Gd10Lu3Sc3O24 [R-3] was studied in r²SCAN, where its bulk modulus equals 152 GPa. Within HSE, ZnBeSe$_2$ [#33] is found to have a computed least direct gap of 3.70 eV. an Y$_5$Ag$_2$Sb(114) slab [#140] was studied in r²SCAN+rVV10, where its surface energy equals 1.23 J/m2. Within r²SCAN, an Al$_2$SiSe(001) slab [#33] (remark: may be polar) is found to have a surface energy of 0.71 J/m2. Within r²SCAN, Mn3GaC [Cmcm] is found to have a formation energy of -0.18 eV/atom. ordered Mg$_{0.25}$Zn$_{0.75}$O [#31] was studied in an optimally tuned hybrid (PBE-based, with a spin-orbit correction), where its computed excess of the least direct gap over the band gap, by the optimally tuned hybrid equals 0.00 eV. Zr$_3$Cu$_4$Sn$_4$ [#121] was studied in HSE, where its computed band gap equals 0.00 eV. Ru8Zn2Si6H [Pm] (no spin) was studied in r²SCAN, where its volume equals 12.0 Å³/atom. Within r²SCAN, Ni$_4$Si$_3$As [#6] is found to have a density of 6.57 g/cm³, an energy above competing phases of 56 meV/atom and a states at Fermi level of 0.36 per eV per atom. double half-Heusler Ti$_2$FeNiSb$_2$ was studied in r²SCAN, where its volume equals 16.9 Å³/atom. a LaAg$_{35}$(001) slab [#123] was studied in r²SCAN, where its surface energy equals 0.93 J/m2. Within r²SCAN+rVV10, germanium(IV) oxide (GeO$_2$) [#164] is found to have a bulk modulus of 85 GPa. In experiments on GeO2 (rutile, P42/mnm), the bulk modulus is 257.6 GPa (ultrasonics). Na$_3$GaV$_2$O$_8$ [#12] was studied in a learned potential, on a structure that the potential relaxed and DFT didn't, where its volume by a learned potential, on a structure that it relaxed and DFT didn't equals 12.34 Å³ per atom, its formation energy by a learned potential, on a structure that it relaxed and DFT didn't equals -2.341 eV per atom and its energy above rivals by a learned potential, on a structure that it relaxed and DFT didn't equals 14 meV per atom. Ti$_9$Si$_{12}$Se$_2$S [#44] was studied in r²SCAN, where its bulk modulus equals 131 GPa. Within r²SCAN, L12 Cu3Au [Pm-3m] is found to have a formation energy of -0.04 eV/atom. In experiments on it, the formation enthalpy is -0.07372 eV/atom (quoted from Orr). Y$_3$Si$_4$ [#63] was studied in r²SCAN, where its surface energy of the lowest termination of the easiest face equals 0.93 J/m² and its share of Si in the easiest face as seen from above equals 65 %. potassium tin trichloride (KSnCl$_3$) [#19] was studied in HSE, where its computed least direct gap equals 4.42 eV and its computed band gap with spin-orbit coupling equals 4.07 eV. FeCo3Ga4 [Im-3m] was studied in r²SCAN, where its volume equals 11.9 Å³/atom. Within r²SCAN, Y$_6$Pd$_{16}$Ga$_7$ [#225] is found to have a computed band gap of 0.00 eV. TlLuSe$_2$ [#166] was studied in HSE06+D3, where its volume equals 26.7 Å³/atom. NiPd$_2$B [#62] was studied in r²SCAN, where its volume equals 11.6 Å³/atom. cubic KSF [#225] was studied in r²SCAN, where its formation energy equals -3.42 eV/atom. Experimentally, K2SiF6 (Fm-3m) has a formation enthalpy of -2956 kJ/mol (298 K). Within r²SCAN, CsNb$_{16}$C$_8$P$_4$Se$_8$ [#187] is found to have a volume of 18.6 Å³/atom. Within r²SCAN, a LaBiO$_3$(010) slab [#62] (remark: perhaps lowered by a distortion) is found to have a surface energy of 0.35 J/m2.